First-principles data

Formula & Space group & Case & Functional & Remark & Result & observed \\
\hline
Be3Cd2S7Zn2 & R3m, no. 160 & - & DFT-PBEsol & - & ΔHf -0.78 eV atom⁻¹ & - \\
CuGaSSe & Pmm2, no. 25 & - & PET-MAD-S 1.6 (machine-learned potential) & - & K0 72 GPa & - \\
MgLa2TiO6 & P21/c & at 12 GPa & LAK & - & computed Eg^dir 3.936 eV & - \\
PbSe6Sn2Sr & P4/mmm, no. 123 & - & DFT-PBEsol & - & ΔHf -0.38 eV atom⁻¹ & - \\
LuSi2 & P6/mmm & +1.5% biaxial strain in the (0001) plane & DFT-PBE & - & mean atomic volume 18.7 Å³/atom & unstrained LuSi2 (P6/mmm): volume = 16.31 Å³/atom (diffraction) \\
HfZrS4 & - & sheet, +2% biaxial strain in its plane & DFT-PBEsol & doubtful & effective mass of electrons 0.52 m_0 & - \\
fluorite-type Al2Cu & - & -1% (001) biaxial strain & PET-OMAD-S (machine-learned potential) & without LO-TO splitting & highest Γ-point phonon frequency 297 cm⁻¹ & - \\
O5SbTa & I4mm, no. 107 & at p = 2 GPa & DFT-r2SCAN & - & computed electronic band gap 2.63 eV & - \\
SnTe & Fm-3m, no. 225 & fixed GeTe cell & DFT-PBE & doubtful & N(E) within ~0.2 eV of EF 0.042 states/eV per atom & - \\
MoO5V & P4/n, no. 85 & -1.2% (001) biaxial strain & DFT-HSE06 & - & magnetic moment per atom 0.14 μ_B/atom & - \\
cubic O3SnSr & Pm-3m, no. 221 & - & DFT (LDA) & - & Poisson's ratio (Hill) 0.256; polycrystalline longitudinal sound velocity 6.858 km s⁻¹; shear sound speed (polycrystalline) 3.930 km s⁻¹; Debye temperature from elastic wave velocities 554.2 K & - \\
BrGa2Sb & P-6m2, no. 187 & - & DFT (LDA) & - & N(E) within ~0.2 eV of EF 0.227 states/eV per atom & - \\
tetragonal BaO3Ti & - & - & DFT-PBE & - & mean atomic volume 13.5 Å³/atom & volume = 12.86 Å³/atom (diffraction) \\
Ge2N2O & Cmc21, no. 36 & ε_[001] = -1.5%, uniaxial & GLLB-SC & - & computed electronic band gap 4.86 eV & - \\
Cl3Si & C2/m, no. 12 & - & r2SCAN+D3(BJ) & - & mean atomic volume 28.3 Å³/atom & - \\
Ga4SSe2Te & R3m, no. 160 & - & PET-MAD-S 1.6+D3(BJ) (machine-learned potential) & - & K0 31 GPa & - \\